DFT results

Bi$_2$O$_2$Se (I4/mmm), (1 0 1) face, film thickness 7.5 Å
functional: PBE
valence band maximum below the vacuum level: 4.74 eV
lab value: Bi2O2Se (I4/mmm): ionisation energy 5.1 eV (n-type, valence band level)

ordered PbS$_{0.5}$Se$_{0.5}$ (R$\bar{3}$m), (11$\bar{2}$0) face, film thickness 10.6 Å
functional: r2SCAN
valence band maximum below the vacuum level: 4.47 eV

NbLuO$_4$ (I4$_1$/amd), (1 1 0) face, film thickness 10.1 Å
functional: HSE06@PBE
valence band maximum below the vacuum level: 8.73 eV

6H-CdI2 (P-3m1), sheet, 1 layer
functional: revPBE+D3(BJ)
valence band maximum below the vacuum level: 6.28 eV

rutile SnO$_2$, (0 0 1) face, film thickness 8.0 Å
functional: revTPSS
valence band maximum below the vacuum level: 6.42 eV
lab value: SnO2 (rutile, P42/mnm): ionisation energy 8.5 eV

gamma-Y$_2$Si$_2$O$_7$, (0 1 0) face, film thickness 10.8 Å
functional: r2SCAN
valence band maximum below the vacuum level: 6.69 eV

CdHgSe2 (P3m1), (11-20) surface, 6.5 Å film
functional: PBEsol
valence band maximum below the vacuum level: 5.67 eV

Rb$_2$SiF$_6$ (Fm$\bar{3}$m), (1 1 0) face, film thickness 6.1 Å
functional: r2SCAN
valence band maximum below the vacuum level: 8.45 eV